As measured, Al2 Ga1 N3 (alloy, P63mc) has a refractive index of 2.211 (film, along c, prism coupling at 632.8 nm). PBEsol+D3(BJ) predicts that Al2 Ga1 N3 (#44) (under 10 GPa) has a relative permittivity εr (electronic contribution, averaged over directions) of 4.862 and a zero-frequency electronic refractive index (directional average) of 2.205.

r2SCAN meta-GGA gives Bi1 Sc3 Se4 Te2 (#8) (remark: doubtful) a relative permittivity εr (electronic contribution, averaged over directions) of 9.881 and a zero-frequency electronic refractive index (directional average) of 3.143.

DFT (PBEsol) predicts that I6 K2 Po1 (#87) has a relative permittivity εr (electronic contribution, averaged over directions) of 5.765 and a zero-frequency electronic refractive index (directional average) of 2.401.

r2SCAN meta-GGA gives Ag2CdGeSe4 (I-4) (remark: doubtful) a relative permittivity εr (electronic contribution, averaged over directions) of 8.464 and a zero-frequency electronic refractive index (directional average) of 2.909.

PBEsol+D3(BJ) predicts that Ag2ZnCl4 (I-4) has a relative permittivity εr (electronic contribution, averaged over directions) of 3.519, a zero-frequency electronic refractive index (directional average) of 1.876 and a ne − no of -0.039.

DFT (PBEsol) gives LiSr2AgSb2 (P-6m2) (remark: doubtful) a relative permittivity εr (electronic contribution, averaged over directions) of 14.79 and a zero-frequency electronic refractive index (directional average) of 3.846.

r2SCAN meta-GGA predicts that Cd2Al3InO8 (R-3m) has a relative permittivity εr (electronic contribution, averaged over directions) of 3.751, a zero-frequency electronic refractive index (directional average) of 1.937 and a ne − no of 0.117.

DFT (PBEsol) predicts that Ge1 Sc2 Se4 (#12) (remark: doubtful) has a relative permittivity εr (electronic contribution, averaged over directions) of 13.39, a κl,avg (300 K) of 1.659 W m⁻¹ K⁻¹, a mean κ_lat of the monoisotopic crystal at T = 300 K of 1.668 W m⁻¹ K⁻¹ and a zero-frequency electronic refractive index (directional average) of 3.659.

r2SCAN meta-GGA gives Li2Ba2ZrSe5 (C2/m) (remark: doubtful) a relative permittivity εr (electronic contribution, averaged over directions) of 6.084 and a zero-frequency electronic refractive index (directional average) of 2.467.

DFT (PBEsol) gives Bi1 La1 O4 (#15) (remark: doubtful) a relative permittivity εr (electronic contribution, averaged over directions) of 5.796, a κl,avg (300 K) of 4.858 W m⁻¹ K⁻¹, a mean κ_lat of the monoisotopic crystal at T = 300 K of 4.859 W m⁻¹ K⁻¹ and a zero-frequency electronic refractive index (directional average) of 2.407.

r2SCAN+D4 gives Al2 As3 Ga4 P3 (#115) (uniaxial strain ∥ [100]: +4.5%) (remark: doubtful) a relative permittivity εr (electronic contribution, averaged over directions) of 9.592 and a zero-frequency electronic refractive index (directional average) of 3.097.

r2SCAN+D3(BJ)-ATM gives Ba3 S1 Se3 Sr1 (#47) a relative permittivity εr (electronic contribution, averaged over directions) of 4.687 and a zero-frequency electronic refractive index (directional average) of 2.165.

DFT (PBEsol) gives As4 Ca2 Cs4 Mg1 Zn1 (#121) (remark: doubtful) a relative permittivity εr (electronic contribution, averaged over directions) of 7.489 and a zero-frequency electronic refractive index (directional average) of 2.737.

r2SCAN meta-GGA gives B3 Ca5 F1 O9 (#8) (under 4 GPa) a relative permittivity εr (electronic contribution, averaged over directions) of 2.821 and a zero-frequency electronic refractive index (directional average) of 1.680.

r2SCAN meta-GGA gives Ba1 Pb3 S4 (#65) (uniaxial strain ∥ [010]: +1.6%) (remark: doubtful) a relative permittivity εr (electronic contribution, averaged over directions) of 9.767 and a zero-frequency electronic refractive index (directional average) of 3.125.

DFT (PBEsol) gives O3 Pt1 Sr1 (#63) (remark: doubtful) a relative permittivity εr (electronic contribution, averaged over directions) of 7.557 and a zero-frequency electronic refractive index (directional average) of 2.749.

r2SCAN meta-GGA predicts that Ca1 Ge1 K2 S4 Sn1 (#8) has a relative permittivity εr (electronic contribution, averaged over directions) of 6.114 and a zero-frequency electronic refractive index (directional average) of 2.473.

r2SCAN meta-GGA gives Hg1 I3 Li1 (#12) a relative permittivity εr (electronic contribution, averaged over directions) of 4.828 and a zero-frequency electronic refractive index (directional average) of 2.197.

BLYP+U gives Be3 Pb1 S3 Se1 (#156) (remark: doubtful) a relative permittivity εr (electronic contribution, averaged over directions) of 7.412 and a zero-frequency electronic refractive index (directional average) of 2.722.

DFT-LDA gives Hf1 O3 Zn1 (#148) a relative permittivity εr (electronic contribution, averaged over directions) of 4.719, a zero-frequency electronic refractive index (directional average) of 2.172 and a ne − no of -0.127.

GAM gives Br2 Cd2 Cl4 Cs1 K1 (#139) a relative permittivity εr (electronic contribution, averaged over directions) of 3.265, a zero-frequency electronic refractive index (directional average) of 1.807 and a ne − no of 0.069.

r2SCAN meta-GGA gives Lu1 O1 P1 Zn1 (#166) (uniaxial strain ∥ [1-100]: -1.6%) (remark: doubtful) a relative permittivity εr (electronic contribution, averaged over directions) of 7.786 and a zero-frequency electronic refractive index (directional average) of 2.790.

Experiment gives ZnSiAs2 (I-42d) at ambient pressure an electronic permittivity of 10.475 (along c). Experiment gives ZnSiAs2 (chalcopyrite, I-42d) at ambient pressure a refractive index of 3.19 (at 10600 nm). DFT (PBEsol) gives chalcopyrite zinc silicon arsenide (under 1.5 GPa) (remark: doubtful) a relative permittivity εr (electronic contribution, averaged over directions) of 12.78 and a zero-frequency electronic refractive index (directional average) of 3.575.

DFT (PBEsol) gives Ga1 In1 S1 Te1 (#6) ((001) in-plane biaxial strain of -1%) (remark: doubtful) a relative permittivity εr (electronic contribution, averaged over directions) of 14.85 and a zero-frequency electronic refractive index (directional average) of 3.854.

DFT (PBEsol) predicts that Ga1 In1 S1 Se1 (#31) has a relative permittivity εr (electronic contribution, averaged over directions) of 11.28 and a zero-frequency electronic refractive index (directional average) of 3.359.

DFT (PBEsol) predicts that Ba1 In2 Se2 Te2 (#66) has a relative permittivity εr (electronic contribution, averaged over directions) of 7.794 and a zero-frequency electronic refractive index (directional average) of 2.792.

r2SCAN meta-GGA gives Ba3 S1 Se3 Sr3 Te2 (#8) a relative permittivity εr (electronic contribution, averaged over directions) of 4.919 and a zero-frequency electronic refractive index (directional average) of 2.218.

r2SCAN+D3(BJ) predicts that Cd1 Hf1 Mg5 O8 (#71) has a relative permittivity εr (electronic contribution, averaged over directions) of 3.381 and a zero-frequency electronic refractive index (directional average) of 1.839.

r2SCAN meta-GGA predicts that Hg1 I4 In1 Sn1 Tl1 (#8) has a relative permittivity εr (electronic contribution, averaged over directions) of 7.114 and a zero-frequency electronic refractive index (directional average) of 2.667.

DFT (PBEsol) predicts that Ag3 Nb1 S4 (#217) (remark: doubtful) has a relative permittivity εr (electronic contribution, averaged over directions) of 13.69 and a zero-frequency electronic refractive index (directional average) of 3.699.

DFT (PBEsol) predicts that Ga2 Se1 Si1 (#122) ((100) in-plane biaxial strain of -1%) (remark: doubtful) has a relative permittivity εr (electronic contribution, averaged over directions) of 13.17 and a zero-frequency electronic refractive index (directional average) of 3.629.

Experimentally, Ga2S3 (β, monoclinic, Cc) has a size of the birefringence of 0.0239 (single crystal). Experimentally, Ga2S3 (γ, F-43m) has an electronic permittivity of 5.8 (298 K, infrared reflectivity). DFT (PBEsol) predicts that Ga2S3 (gallium(III) sulfide) (#109) has a relative permittivity εr (electronic contribution, averaged over directions) of 5.117, a zero-frequency electronic refractive index (directional average) of 2.262 and a ne − no of -0.054.